CsYbF3 (Pm-3m, No. 221) by DFT (r2SCAN) → a 4.426 angstrom, mass per unit volume 6.950 g cm⁻³, mean nearest-neighbour distance 2.396 angstrom; vs measured: a = 4.61 Å